First-principles data

HISS gives orthorhombic Sr3SiO (space group Imma) a calculated VBM–CBM gap of 0.69 eV. When Sr3SiO (Pnma) is measured, the band gap is 0.84 eV (powder, diffuse reflectance).
DFT-HSE06 predicts that monoclinic SnGeSi (space group Cm) has a calculated VBM–CBM gap of 0.56 eV.